With PBE, we obtain for Al2BeC2 (R-3m) a volume of 10.2 Å³ per atom.
With r2SCAN, we obtain for Cu2FeRuS4 (I-42m) a volume of 17.8 Å³ per atom.
Calculations on Mn2NaCsAs2 (P4/nmm) with r2SCAN+rVV10 yield a volume of 24.2 Å³ per atom.
Calculations on Pb2Bi2O4Te (I41/amd) with r2SCAN+rVV10 yield a volume of 24.0 Å³ per atom.
As measured, HgO (Imm2) has a volume of 16.13 Å³/atom (diffraction). Calculations on hexagonal HgO with r2SCAN+rVV10 yield a volume of 16.0 Å³ per atom.
With r2SCAN, we obtain for TlLiF4 (I4_1/a) a volume of 11.8 Å³ per atom.
Calculations on Al2Ba (Imma) with PBE yield a volume of 27.2 Å³ per atom.
Calculations on OsMnCa2O6 (P2_1/c) with r2SCAN+U yield a volume of 11.4 Å³ per atom.
Calculations on CrBe3O5H (P-3m1) with r2SCAN+rVV10 yield a volume of 7.4 Å³ per atom.
With PBE, we obtain for Tm3O3(BO3) (P21/m) a volume of 12.3 Å³ per atom.
With HSE06+D3, we obtain for NbS2Br2 (C2/m) a volume of 22.9 Å³ per atom.
Calculations on TaO2Cl (P4/mmm) with r2SCAN+rVV10 yield a volume of 19.9 Å³ per atom.
Calculations on GaNaSiS4 (I222) with HSEsol yield a volume of 22.7 Å³ per atom.
With HSEsol, we obtain for Tl2SbCl5 (C2) a volume of 37.0 Å³ per atom.
Calculations on OsBaKO4 (I4mm) with r2SCAN yield a volume of 14.8 Å³ per atom.
Experimentally, ScCuS2 (P3m1) has a volume of 18.40 Å³/atom (diffraction). With r2SCANh, we obtain for ScCuS2 (I-42d) a volume of 21.0 Å³ per atom.